With r²SCAN, we obtain for LiBaGaAs2 (space group C2/m) an average volume per atom of 24 Å³ per atom.
Calculations on Rb2KMoO4 (space group C2) with r²SCAN+U yield an average volume per atom of 20 Å³ per atom.
Calculations on La2Fe2Ga2C (space group C2/m) with r²SCAN yield an average volume per atom of 19 Å³ per atom.
With r²SCAN+rVV10, we obtain for Rb2CoMnS4 (space group Fddd) an average volume per atom of 26 Å³ per atom.
With r²SCAN, we obtain for Ho3Pd2Ga9 (space group Immm) an average volume per atom of 18 Å³ per atom.
Calculations on ZrTi2 (space group Cmcm) with r²SCAN yield an average volume per atom of 19 Å³ per atom.
Calculations on Sr4Pd2Ga3 (space group C2/m) with r²SCAN yield an average volume per atom of 28 Å³ per atom.
Calculations on CsCr5Se8 (space group C2/m) with r²SCAN yield an average volume per atom of 22 Å³ per atom.
Calculations on RbUI6 (space group C2/m) with r²SCAN+rVV10 yield an average volume per atom of 46 Å³ per atom.
Calculations on Y2HfFe9 (space group R-3m) with r²SCAN yield an average volume per atom of 15 Å³ per atom.
With r²SCAN, we obtain for Ta3VMo2 (space group P4/mmm) an average volume per atom of 17 Å³ per atom.
Calculations on Cu4Au4Al3 (space group I4/mmm) with r²SCAN yield an average volume per atom of 14 Å³ per atom.
Calculations on Sr3Fe2GeO9 (space group P-3m1) with r²SCAN+U yield an average volume per atom of 11 Å³ per atom.
Calculations on Ca2Pd2Al3 (space group C2/m) with r²SCAN yield an average volume per atom of 20 Å³ per atom.
Calculations on FrCrF6 (space group C2/m) with r²SCAN+U yield an average volume per atom of 18 Å³ per atom.
With r²SCAN, we obtain for Y4Pd3Cu (space group Pmm2) an average volume per atom of 22 Å³ per atom.
With r²SCAN+rVV10, we obtain for ordered Cs1.5K0.5CuP (space group Pm) an average volume per atom of 30 Å³ per atom.
With r²SCAN, we obtain for ordered Ta0.5Nb0.5W7 (space group Cmmm) an average volume per atom of 16 Å³ per atom.
Calculations on EuCuSn2 (space group Cmcm) with r²SCAN yield an average volume per atom of 24 Å³ per atom.
Calculations on CaAg4Zn8 (space group I4/mmm) with r²SCAN yield an average volume per atom of 17 Å³ per atom.
Calculations on CrRhPt4 (space group Fddd) with r²SCAN yield an average volume per atom of 15 Å³ per atom.
Calculations on PtGe2 (space group Pnnm) with r²SCAN yield an average volume per atom of 18 Å³ per atom. Experimentally, it has a volume of 17.39 Å³/atom (diffraction).
Calculations on CaMg9Au2 (space group I4_1/amd) with r²SCAN yield an average volume per atom of 22 Å³ per atom.
With r²SCAN, we obtain for TaSbO4 (space group P-1) an average volume per atom of 14 Å³ per atom. In experiments on TaSbO4 (Pnna), the volume is 13.37 Å³/atom (diffraction).
With r²SCAN, we obtain for ScNbFe4 (space group F-43m) an average volume per atom of 14 Å³ per atom.
Calculations on La3Ga4AmO12 (space group Pm) with r²SCAN yield an average volume per atom of 12 Å³ per atom.
With r²SCAN, we obtain for Ca2AlVO6 (space group P2_1/c) an average volume per atom of 10 Å³ per atom.
With r²SCAN+U, we obtain for Ba2NiTaO6 (space group Fm-3m) an average volume per atom of 13 Å³ per atom.
With r²SCAN+rVV10, we obtain for SrPdSb (space group P6_3/mmc) an average volume per atom of 27 Å³ per atom.
With r²SCAN+rVV10, we obtain for Rb4MgCl6 (space group R-3c) an average volume per atom of 30 Å³ per atom.
With r²SCAN, we obtain for Ca2NiIr4P3 (space group P-4m2) an average volume per atom of 16 Å³ per atom.
With r²SCAN, we obtain for Mg3Rh5Si6 (space group Pmmn) an average volume per atom of 15 Å³ per atom.